hybrid DFT (HSE06) gives NiO8ICl [R3] a maximum local spin moment of 1.723 Bohr magnetons.

DFT (PBEsol) predicts that YTiAl2O6 [R3] has a maximum local spin moment of 0.754 Bohr magnetons.

LDA+U predicts that PbMnI4 [R-3m] has a maximum local spin moment of 4.551 Bohr magnetons.

DFT (r2SCAN) predicts that Ag2TlVF7 [Imma] has a maximum local spin moment of 1.320 Bohr magnetons.

DFT (r2SCAN) gives tricobalt tetraoxide (Co3O4) [Fd-3m] a maximum local spin moment of 2.493 Bohr magnetons. Measurements on it find an ordered moment of 3.4 μB (spinel, for Co, neutron diffraction).

DFT (PBEsol) gives CrVO4 [Cmcm] (on the lattice of CrPO4) a maximum local spin moment of 2.644 Bohr magnetons. As measured, unstrained CrVO4 (CrVO4 type, Cmcm) has an ordered moment of 2.1 μB (for Cr, neutron diffraction).

DFT (r2SCAN) predicts that EuIn2SiGe [I4mm] has a maximum local spin moment of 6.517 Bohr magnetons.

HSEsol gives MnFe5Se6 [P-3m1] (under biaxial strain of +2.4% in the (0001) plane) a maximum local spin moment of 4.086 Bohr magnetons.

DFT (PBE) predicts that TaRuCoPt [P4mm] (remark: doubtful) has a maximum local spin moment of 0.153 Bohr magnetons and a product of resistivity and electron mean free path along the c direction of 11.74 10⁻¹⁶ Ω m².

PBE+U predicts that Gd2Ag2Pb [P4/mbm] has a maximum local spin moment of 6.970 Bohr magnetons.

hybrid DFT (HSE06) predicts that CaTiAsBr [Pmm2] has a maximum local spin moment of 1.562 Bohr magnetons.

DFT (PBE) gives LiAgMn2O4 [P2/m] (spins alternating (100) planes) a maximum local spin moment of 3.577 Bohr magnetons and an energy relative to the FM-initialized state of -3.95 meV per Mn atom.

MS2 predicts that CdMn3Te4 [P-3m1] (under 1.5 GPa pressure) has a maximum local spin moment of 4.214 Bohr magnetons.

TPSS gives CsNiCl3 [P63/mmc] a maximum local spin moment of 1.513 Bohr magnetons. In experiments on CsNiCl3 (P63/mmc), the ordered moment is 1.05 μB (for Ni, extrapolated to 0 K).

PBE+U gives CsKCrO3 [Cmce] a maximum local spin moment of 1.910 Bohr magnetons.

WC gives MgCr2Te4 [Fd-3m] (under 5 GPa pressure) a maximum local spin moment of 2.795 Bohr magnetons.